Crystal, Symmetry, System, measured, Theory, Volume [Å³/atom]
Y2ScGaN4, No. 160, -, -, PET-OMAD-S+D3(BJ) (machine-learned potential), 11.9
GaZn5, No. 187, -, -, r²SCAN+SOC, 15.0
CuAu-ordered CuGaS2, P-4m2, -, CuGaS2 (I-42d): volume = 18.72 Å³/atom (diffraction), r2SCAN meta-GGA, 18.6
BaTe, No. 160, -, BaTe (Fm-3m): volume = 42.62 Å³/atom (diffraction), DFT (PBEsol), 42.2
InPbSb2, R-3m, -, -, DFT (PBEsol), 29.0
K2PtTe2, No. 71, -, -, LAK, 33.6
CuAgB2S2Se2, No. 5, -, -, r2SCAN meta-GGA, 16.5
MoNi2, P6/mmm, -, -, DFT (PBEsol), 11.9
YHfIrZn, No. 216, -, -, r2SCAN meta-GGA, 19.2
MnPtNi4, No. 65, -1.5% uniaxial strain along [100], -, SevenNet-l3i5 (machine-learned potential), 12.0
VClBr3, No. 31, -, -, HSE06+D3(BJ), 31.8
Pd6CuAg2Zn3, No. 2, -, -, DFT (PBEsol), 14.4
TaRu3Co2, No. 187, -, -, rMS-RPBEl, 13.4
AlIn3N4, P-43m, -, -, GFN1-xTB (tight binding), 16.0
NiLi, No. 221, -, -, DFT-LDA, 10.1
TiV2Mn3, P4/mmm, -, -, DFT (PBEsol), 11.8
LaTiZnGe2, No. 119, -, -, PET-OMat-S (machine-learned potential), 20.5
InPS2Se2, C2, -, -, DFT-LDA, 24.5
Pd8SnGe, C2/m, -, -, MACE-MPA-0 (machine-learned potential), 17.1
Ta5Cr, P-3m1, -, -, SevenNet-0 (machine-learned potential), 17.3
AuTeH, No. 2, -, -, rVV10, 25.0
Pb5S3Se2, R-3m, -4.5% uniaxial strain along [0001], -, DFT-LDA, 25.7
Sn3AuN, No. 221, -, -, MACE-MPA-0 (machine-learned potential), 20.4
TiPTe, No. 71, -, -, r2SCAN meta-GGA, 18.9